Simulation summary

r²SCAN predicts that LaScO₂S (P4mm) has an optical anisotropy Δn (ne − no) of -0.029.
In the lab, unstrained NbCr2 (Fd-3m) shows a volume of 14.13 Å³/atom (diffraction). MS-B86bl predicts that C15 NbCr₂ (uniaxial [001] strain of +0.8%) has a volume of 13.6 Å3/atom.